[HSE06] AuCdGaTe3 in Cm: theoretical band gap = 0.20 eV
[PBEsol+DMFT] KRhF6 in R-3, No. 148, under an applied pressure of 5 GPa: theoretical band gap = 0.53 eV
[SCAN] SrNaN in I4mm, No. 107: theoretical band gap = 0.68 eV
[HSE06] AgAl3As2Se2 in P-4m2, No. 115: theoretical band gap = 2.06 eV
[PBEsol] BN in F-43m, +2.4% uniaxial strain along [001]: theoretical band gap = 4.03 eV [expt.: unstrained BN (zincblende, F-43m): band gap 6.4 eV (300 K)]
[PBEsol] Ga2BP3 in P3m1, on the lattice of Ga2BAs3: theoretical band gap = 0.62 eV
[r²SCAN+SOC] Zn3Ag in Cmmm: theoretical band gap = 0.00 eV [expt.: Ag0.25Zn0.75 (alloy, P63/mmc): band gap 0 eV (a metal, no gap)]
[r²SCAN+rVV10] HfTiSe2Te2 in P-3m1, No. 164, +1.5% [11-20] uniaxial strain: theoretical band gap = 0.00 eV
[r2SCAN] MgZn2O3 in P-4m2, No. 115: theoretical band gap = 1.72 eV [expt.: MgZn2O3 (alloy, P63mc): band gap 3.99 eV (film, optical transmission)]
[HSE06] TiPd2Zn in I4/mmm, No. 139: theoretical band gap = 0.00 eV
[HISS] LaAgZn2 in F-43m, No. 216: theoretical band gap = 0.00 eV
[evGW0@PBEsol] TaN in I41md, No. 109, +2.4% (001) biaxial strain, out-of-plane dimension fixed: theoretical band gap = 0.94 eV [expt.: unstrained TaN (ε, hexagonal, P-62m): band gap 0 eV (a metal, no gap)]
[PBEsol] SrAg2PbS4 in I-42m, +1.5% uniaxial strain along [100], other dimensions held: theoretical band gap = 0.00 eV
[PBEsol] AgLiIn2Se4 in I-4, No. 82, with the lattice vectors of NaLiIn2Se4: theoretical band gap = 0.60 eV
[r²SCAN50] ordered InSe0.25S0.75 in Cm, No. 8, +0.5% isotropic strain within the (100) plane: theoretical band gap = 3.58 eV
[PBEsol] Zr2TiPd2In3 in Amm2: theoretical band gap = 0.00 eV
[WC] Ti5AlC2 in P-6m2, No. 187: theoretical band gap = 0.00 eV
[DD-RSH-CAM] HgCN2 in P21/c, No. 14, uniaxial [001] strain of +2.4%, laterally clamped: theoretical band gap = 4.09 eV
[rev-vdW-DF2] LaScO3 in R-3, No. 148: theoretical band gap = 3.90 eV [expt.: LaScO3 (Pnma): band gap 6.0 eV (onset of optical conductivity)]
[HSE06] TiVCr4 in F-43m, No. 216: theoretical band gap = 0.00 eV
[HSE06+D3(BJ)] InSiS3 in P-31m, No. 162: theoretical band gap = 2.14 eV
[HSE06] Rb3TeO3F3 in R3, No. 146: theoretical band gap = 4.67 eV
[TASK] Mg3Zn3S4Te2 in P3m1, No. 156: theoretical band gap = 1.57 eV
[HSE06] BaSrS2O8 in P-3m1, No. 164: theoretical band gap = 6.80 eV